First-principles data

r²SCAN gives tetragonal TaTiSb (space group I4/mmm) ([001]–[110] shear strain: +5.4%) a density of electronic states g(E) within roughly 0.2 eV on either side of the Fermi level of 0.572 states/eV per atom, an energy relative to the unstrained structure of 7.170 meV atom⁻¹ and a shear stress of 2.203 GPa. rVV10 gives orthorhombic PdNiVTi₅ (space group Pmm2) (biaxial ε∥ = +4.5%, (100) plane) a density of electronic states g(E) within roughly 0.2 eV on either side of the Fermi level of 1.287 states/eV per atom. HSE06 gives trigonal V₂SiMoC₄ (space group P3m1) (biaxial ε∥ = -0.5%, (0001) plane) a density of electronic states g(E) within roughly 0.2 eV on either side of the Fermi level of 0.316 states/eV per atom, an energy relative to the unstrained structure of 0.604 meV atom⁻¹ and a ⟨σ∥⟩ (tension positive) of -1.681 GPa. HISS predicts that hexagonal AlPt₃ (space group P6̄m2) (constrained to the Au₃Al lattice) has a density of electronic states g(E) within roughly 0.2 eV on either side of the Fermi level of 0.365 states/eV per atom. HSE06 gives orthorhombic Sc₄AsSb₃ (space group Cmmm) a density of electronic states g(E) within roughly 0.2 eV on either side of the Fermi level of 0.098 states/eV per atom, a Voigt–Reuss–Hill shear modulus of 44.50 GPa, an E_Hill of 111.7 GPa, a Poisson's ratio (Hill) of 0.255, a polycrystalline P-wave velocity of 5.021 km/s and a polycrystalline transverse sound velocity of 2.881 km/s. SCAN predicts that orthorhombic In₅Ti₃ (space group Pmmm) has a density of electronic states g(E) within roughly 0.2 eV on either side of the Fermi level of 0.540 states/eV per atom. PBEsol predicts that orthorhombic AlCuAg (space group Ama2) has a density of electronic states g(E) within roughly 0.2 eV on either side of the Fermi level of 0.264 states/eV per atom, a Voigt–Reuss–Hill shear modulus of 41.20 GPa, an E_Hill of 111.5 GPa, an orientationally averaged unscreened plasma frequency of 7.282 eV, a ⟨ρλ⟩ (orientational average) of 9.919 10⁻¹⁶ Ω m² and a Poisson's ratio (Hill) of 0.354. HISS gives tetragonal silicon arsenide (space group I4mm) (constrained to the GeAs lattice) a density of electronic states g(E) within roughly 0.2 eV on either side of the Fermi level of 0.182 states/eV per atom and an avg. Fermi velocity vF of 17.32 10⁵ m/s. PBEsol gives orthorhombic Pt₅V₃ (space group Amm2) a density of electronic states g(E) within roughly 0.2 eV on either side of the Fermi level of 0.969 states/eV per atom. HSE06 predicts that orthorhombic CaGe (space group Cmcm) (biaxial ε∥ = +3%, (001) plane) has a density of electronic states g(E) within roughly 0.2 eV on either side of the Fermi level of 0.329 states/eV per atom, an energy relative to the unstrained structure of 13.88 meV atom⁻¹ and a ⟨σ∥⟩ (tension positive) of 2.773 GPa. Measurements on unstrained V2O3 (R-3c) find an ordered moment of 1.2 μB (for V). vdW-DF-cx predicts that corundum V2O3 (space group R-3c) (-2% biaxial strain in the (10-10) plane) has a density of electronic states g(E) within roughly 0.2 eV on either side of the Fermi level of 0.367 states/eV per atom, a spin polarisation in the vicinity of the Fermi level of 36.60 % and a highest spin moment of any atom of 0.960 μ_B. When Mo (Im-3m) is measured, the product of resistivity and mean free path is 7.7 10⁻¹⁶ Ω m² (film, 295 K, by Fuchs' model, Fuchs-Sondheimer fit of resistivity against thickness). When unstrained Mo (Im-3m) is measured, the plasma energy is 7.46 eV (by Drude fit to optical constants) and the plasma energy is 5.78 eV (from infrared Drude fit, optical). OFR2 predicts that bcc molybdenum (biaxial ε∥ = +0.8%, (111) plane) has a density of electronic states g(E) within roughly 0.2 eV on either side of the Fermi level of 0.608 states/eV per atom, an avg. Fermi velocity vF of 7.961 10⁵ m/s, an orientationally averaged unscreened plasma frequency of 8.584 eV, an in-plane Drude plasma frequency of 8.592 eV, an unscreened plasma frequency along c of 8.568 eV and a ⟨ρλ⟩ (orientational average) of 6.074 10⁻¹⁶ Ω m². WC gives tetragonal RuPtW (space group P4/nmm) (constrained to the WPtCu lattice) a density of electronic states g(E) within roughly 0.2 eV on either side of the Fermi level of 0.797 states/eV per atom. PBEsol predicts that LuYRu2Si2 (space group P4mm) has a density of electronic states g(E) within roughly 0.2 eV on either side of the Fermi level of 0.617 states/eV per atom, a Voigt–Reuss–Hill shear modulus of 63.73 GPa, an E_Hill of 162.2 GPa, a C11 of 223.5 GPa, a C12 of 76.33 GPa and a C13 of 77.47 GPa. PBEsol+SOC gives orthorhombic ZrSc₂S₄ (space group Cmmm) a density of electronic states g(E) within roughly 0.2 eV on either side of the Fermi level of 0.441 states/eV per atom. vdW-DF2 predicts that trigonal Ir₂CaO₆ (space group P3̄1m) (constrained to the BaIr₂O₆ lattice) has a density of electronic states g(E) within roughly 0.2 eV on either side of the Fermi level of 0.852 states/eV per atom, a spin polarisation in the vicinity of the Fermi level of 57.94 % and a highest spin moment of any atom of 0.567 μ_B.